Computed values

* Mg₅Zn₂O₇ [I4/mmm], -1.2% uniaxial strain along [001]: PBE volume 9.7 Å³ per atom
* MnO [P42/mmc]: r2SCAN (remark: not the ground state) density of electronic states g(E) within roughly 0.2 eV on either side of the Fermi level 0.448 states/eV per atom, average v_F 3.285 10⁵ m/s, spin polarization around the Fermi energy 31.91 %, max. atomic spin moment m_s 3.649 Bohr magnetons [measured: MnO (Fm-3m): ordered moment 4.79 μB (for Mn)]
* CsNaCl₂ [Cmcm]: LDA m_h* (harmonic average over directions) 1.388 m0
* L12 LuAl3 [Pm-3m]: PBEsol density of electronic states g(E) within roughly 0.2 eV on either side of the Fermi level 0.325 states/eV per atom, Hill shear modulus 69.95 GPa, Young's modulus E in the Hill approximation 165.1 GPa, single-crystal elastic constant C11 174.6 GPa, single-crystal elastic constant C12 41.67 GPa, single-crystal elastic constant C44 72.35 GPa
* SiO2 [P6222], +0.5% uniaxial strain along [1-100]: PBE+D3(BJ) effective mass of electrons 0.53 m0 [measured: SiO2 (amorphous): electron mass 0.5 m_e (film, tunnelling effective mass, thermally grown thin oxide, Fowler-Nordheim tunnelling)]
* Ag₂TaNbO₆ [R3], -2% biaxial strain in the (0001) plane: rev-vdW-DF2 volume 12.0 Å³ per atom
* Pt₃Se₄Te₂ [P3m1]: LAK density of electronic states g(E) within roughly 0.2 eV on either side of the Fermi level 0.242 states/eV per atom
* CaMnSiO5 [C2/c]: PBE+U max. atomic spin moment m_s 3.080 Bohr magnetons
* Ti₂GaAl [Cmmm], +0.75% biaxial strain in the (100) plane: PBE volume 16.2 Å³ per atom
* TlNaO [P4/nmm]: PBEsol volume 20.1 Å³ per atom
* La₂O₂In₂Se₃S, 2D sheet: revPBE+D3(BJ) total density of states (TDOS) at E_F 0.267 states/eV per atom
* O3-NaCoO₂, at 5 GPa: revPBE effective mass of electrons 1.17 m0
* K₄ZnCSe [R3m], -2% biaxial strain in the (0001) plane: PBE lattice strain Δd/d_0 of the (0001) planes 0.794 %
* rock-salt TiC [Fm-3m]: PBE density of electronic states g(E) within roughly 0.2 eV on either side of the Fermi level 0.145 states/eV per atom, Hill shear modulus 179.4 GPa, Young's modulus E in the Hill approximation 435.6 GPa, single-crystal elastic constant C11 515.0 GPa, single-crystal elastic constant C12 123.2 GPa, single-crystal elastic constant C44 169.2 GPa [measured: shear modulus 186 GPa (face centered cubic), Young's modulus 450 GPa, C11 500 GPa (cubic, single crystal, 298 K), C12 113 GPa, C44 178.8 GPa]
* Cr3Ta3C4 [P-3m1], at 5 GPa: r2SCAN+rVV10 density of electronic states g(E) within roughly 0.2 eV on either side of the Fermi level 0.394 states/eV per atom, spin polarization around the Fermi energy 16.90 %, max. atomic spin moment m_s 2.151 Bohr magnetons
* cubic SrZrO₃: PBE a-axis length 4.165 Å, D_calc 5.214 g/cc, average nearest-neighbor distance 2.255 Å, minimum nearest-neighbour distance for Zr 2.082 Å [measured: a = 4.154 Å (cubic perovskite), density 5.48 g/cm³ (cubic, theoretical density)]
* TaTi3 [Fm-3m]: PBE density of electronic states g(E) within roughly 0.2 eV on either side of the Fermi level 1.988 states/eV per atom, average v_F 2.667 10⁵ m/s, spin polarization around the Fermi energy 11.27 %, max. atomic spin moment m_s 0.552 Bohr magnetons, Hill shear modulus 18.78 GPa, Young's modulus E in the Hill approximation 53.64 GPa
* In₂GaAlO₆ [Cm], -1% biaxial strain in the (001) plane: PBEsol effective mass of electrons 0.22 m0
* hexagonal La2O3 [P-3m1], +3% biaxial strain in the (0001) plane: PBEsol effective mass of electrons 1.16 m0
* Pd3Ag3Sn2 [Pm], on the lattice of Ni3Ag3Sn2: PBE density of electronic states g(E) within roughly 0.2 eV on either side of the Fermi level 0.404 states/eV per atom
* Sn2SO, sheet, -2% biaxial strain in its plane: HSE06@PBE (remark: doubtful) ionization energy 5.40 eV
* SnGe3 [P-4m2], +2% biaxial strain in the (110) plane: PBEsol+SOC volume 26.5 Å³ per atom
* Tl2MgZnH6 [Fm-3m]: HSE06@PBE theoretical E_gap 1.29 eV
* VReS₂Te₂ [P-6m2]: PBE (remark: doubtful: it includes the strain energy of another functional's geometry) enthalpy of formation -0.22 eV atom⁻¹
* double perovskite Cs₂AgInBr₆ [Fm-3m], at 6 GPa: PBEsol a-axis length 10.41 Å, D_calc 5.695 g/cc, average nearest-neighbor distance 2.815 Å, shortest center-to-vertex distance in the Cs coordination polyhedron 3.681 Å, maximum first-shell Cs–neighbour separation r_max 3.681 Å, volume strain ε_V -13.19 % [measured: Cs2AgInBr6 (cubic double perovskite, Fm-3m) at ambient pressure: a = 11 Å (powder, XRD)]
* GaAlO3 [Cm], -0.75% biaxial strain in the (001) plane: PBEsol theoretical direct gap E_g,dir 3.362 eV [measured: GaAlO3 (alloy, R-3c): band gap 6.45 eV (film, XPS energy-loss onset)]
* Ca2Ni6P5 [I4/mmm]: PBEsol density of electronic states g(E) within roughly 0.4 eV on either side of the Fermi level 0.548 states/eV per atom
* TaNbCN [P4/mmm], +1.2% biaxial strain in the (100) plane: PET-MAD-S 1.6 (machine-learned potential) energy difference ΔE with respect to the unstrained lattice 4.150 meV/atom, average in-plane normal stress (+ tensile, − compressive) 4.846 GPa
* BaPbSn₂F₈, 2D sheet, -1.5% biaxial strain in its plane: PBE+D3(BJ) ionization energy 6.03 eV
* KI [Pm-3m], +0.8% biaxial strain in the (110) plane: PET-OMAD-S+D3(BJ) (machine-learned potential) volume 35.1 Å³ per atom [measured: unstrained KI (Fm-3m): volume 44.09 Å³/atom (diffraction)]
* NbOSe [Cmmm]: SevenNet-0 (machine-learned potential) minimum optical phonon frequency ω_min at the Γ point (imaginary modes negative) -127.3 cm⁻¹
* Co₅PdNi₄ [P3m1], -2.25% biaxial strain in the (0001) plane, other dimensions held: EAM (force field) energy difference ΔE with respect to the unstrained lattice 16.73 meV/atom, average in-plane normal stress (+ tensile, − compressive) -11.03 GPa